- ErBiCl6 [C2]: r2SCAN+rVV10 formation energy per atom -1.95 eV per atom
- Sc2ZnSi2 [C2/m], (112) surface: DFT (r2SCAN) E_vac − E_F 4.22 eV
- HfTa2N [P4/nmm]: the Boltzmann equation for a metal (r2SCAN, scaled by Ziman's formula, with PBEsol's spin-orbit correction) phonon-limited resistivity at 77 K from the Ziman formula (r2SCAN, including any spin-orbit correction) 6.59 μΩ cm
- ordered Hf0.25Zr0.75N [R-3m]: DFT (PBEsol) V/N 11.7 Å³ per atom
- KLiZn3O4 [Cm], element: K: r2SCAN, harmonic r2SCAN rms vibrational amplitude of K per Cartesian direction at 298 K 0.110 Å
- Na2ZnGeO4 [Pc], temperature: 300, grain: 20, mass of: Ge, mass: 28.1: Boltzmann equation in r2SCAN, with Ge's mass set to 28.1 mean LTC at room temperature and 20 nm grain size from BTE calculations with the r2SCAN meta-GGA after changing one element's atomic mass 2.42 W/m-K
- MgCu2-type HfMo2: DFT (r2SCAN) formation energy per atom -0.17 eV per atom; vs observed: formation enthalpy = -19.2 kJ/mol (powder, high-temperature direct synthesis calorimetry)
- Li4Fe2Si3O10 [C2/c]: HSE06, on the structure from r2SCAN+U, of the electrons alone, at long wavelengths Δn 0.021, real part of the refractive index 1.667
- Ge8Se7S [P-1]: r2SCAN's bands fitted to HSE06's (with spin-orbit coupling) energy gap E_g of the band structure used, at the HSE06+SOC level 1.39 eV
- SbSiSe [Pnna]: a photodiode's simulation (drift-diffusion, with HSE06's gap and AMSET on r2SCAN's bands) photodetector bandwidth 0.72 GHz, η × f_3dB 0.72 GHz, photodiode saturation current density 35.5 A/cm², QE at 355 nm 100 %
- K2PbIn2O6 [C2/m]: DD-RSH-CAM with spin-orbit coupling theoretical bandgap energy 4.60 eV
- chalcopyrite MgGeP2(1 0 2) slab: r2SCAN+rVV10 E_surf 0.95 J m-2
- Co7Ge [Cmmm]: Meep, on r2SCAN 248 nm extinction ratio as a wire-grid polarizer 20.5 dB, WGP transmittance at 248 nm 43 %
- wurtzite BP [P63mc]: r2SCAN+rVV10 rigidity modulus 175 GPa, Young's modulus (Y) 391 GPa; vs observed: BP (F-43m): shear modulus = 136 GPa, Young's modulus = 324 GPa
- Ti2VO4 [C2/m], temperature: 300, grain: 50: r2SCAN+U (remark: without scattering by spins) lattice thermal conductivity along the most conductive direction at room temperature (BTE, r2SCAN+U) 22.57 W/m-K, orientation-averaged κ_ph at room temperature with all elements monoisotopic (Boltzmann transport, r2SCAN with a Hubbard U correction) 19.21 W/m-K, κ_L along a at room temperature (BTE, r2SCAN+U) 13.62 W/m-K, r2SCAN+U phonon thermal conductivity in the b direction at room temperature from the Boltzmann transport equation 20.79 W/m-K, κ_L along c at room temperature (r2SCAN+U, phonon BTE) 22.22 W/m-K
- wurtzite AlN: DFT (r2SCAN) maximum directional lattice thermal conductivity at room temperature from the Boltzmann transport equation with r2SCAN 349.62 W/m-K
- ZnInAsTe [Pmm2]: hybrid DFT (HSE06) theoretical bandgap energy 1.11 eV
- Ce2Ni3ZnSi4(1 0 1) slab [P-4m2]: DFT (r2SCAN) E_surf 1.64 J m-2
- TaSi [Pnma]: DFT (r2SCAN) crystallographic density D_x 11.45 g/cc, decomposition energy (negative if stable) 150 meV atom⁻¹, cohesive energy 6.74 eV per atom, total DOS at the Fermi energy 0.47 per eV per atom
- CaZrSi2O7 [C2]: DFT (r2SCAN) rigidity modulus 66 GPa, Young's modulus (Y) 172 GPa
- HfGeO4 [I4_1/a]: a photodiode's simulation (drift-diffusion, with HSE06's gap and AMSET on r2SCAN's bands) (remark: for evenly absorbed light, since the calculation absorbs none) photodetector bandwidth 1.25 GHz, photodiode saturation current density 489.6 A/cm²
- CaBi2Se4 [R-3m]: a photodiode's simulation (drift-diffusion, with HSE06's gap and AMSET on r2SCAN's bands) photodetector bandwidth 3.99 GHz, η × f_3dB 3.99 GHz, photodiode saturation current density 667.2 A/cm², QE at 780 nm 100 %
- HfNiP [Pnma]: DFT (r2SCAN) crystallographic density D_x 10.86 g/cc, decomposition energy (negative if stable) 47 meV atom⁻¹, cohesive energy 5.94 eV per atom, total DOS at the Fermi energy 0.44 per eV per atom
- SrCa3O4 [Pm-3m]: DFT (r2SCAN) maximum directional lattice thermal conductivity at room temperature from the Boltzmann transport equation with r2SCAN 10.97 W/m-K
- Cu2CdO4(2 1 3) slab [I4_1/a]: r2SCAN+U (remark: may be polar) E_surf 1.45 J m-2
- KNd2NbO6 [C2/m]: hybrid DFT (HSE06) HSE06 lattice thermal conductivity in the a direction at room temperature from the phonon BTE 3.42 W/m-K, κ_lat along the b axis at room temperature from the phonon Boltzmann equation in HSE06 4.33 W/m-K, HSE06 κ_ph(300 K) along the crystallographic c axis from the Peierls–Boltzmann equation 2.90 W/m-K, phonon mean free path at which the normalized cumulative κ_L reaches 0.5 (BTE with HSE06, T = 300 K) 29.6 nm, isotropic average of κ_l at room temperature in the absence of isotopic disorder (HSE06 Boltzmann transport calculation) 3.55 W/m-K, 4-phonon scattering normalised by total scattering for heat-transporting modes at room temperature (phonon Boltzmann equation, HSE06 hybrid DFT) 4.9 %
- CoPdAs4 [P2_1/c]: DFT (r2SCAN) formation energy per atom -0.25 eV per atom
- Ni2Zn2Ge [P-3m1]: DFT (PBEsol) formation energy per atom -0.26 eV per atom
- wurtzite HgTe [P63mc]: r2SCAN+rVV10 formation energy per atom -0.15 eV per atom; vs observed: HgTe (cubic, F-43m): formation enthalpy = -32.2 kJ/mol (298 K)
- K5AsS4Br2 [Amm2]: hybrid DFT (HSE06) theoretical bandgap energy 3.38 eV
- Bi2Al4O9 [Pbam]: r2SCAN+rVV10 formation energy per atom -2.71 eV per atom
- Dy5AuTl4 [P4/mmm]: r2SCAN, with independent particles film k at 365 nm 2.64, n_film(365 nm) 1.72